Computed values

9R-barium ruthenate
functional: r2SCAN+rVV10
lattice constant a: 5.741 Å
unit-cell edge length c: 21.471 Å
measured: a = 5.75, c = 21.6 Å (9R, ceramic)

hcp cobalt
functional: PBE+D3
lattice constant a: 2.470 Å
unit-cell edge length c: 3.991 Å
measured: a = 2.51, c = 4.068 Å (hcp, 298 K)

ScNi [Pm-3m, no. 221]
functional: revPBE
lattice constant a: 3.193 Å
measured: a = 3.171 Å (diffraction)

Ca₃Fe₂Si₃O₁₂ [Ia-3d, no. 230]
functional: rev-vdW-DF2
lattice constant a: 12.101 Å
measured: a = 12.048 Å (andradite)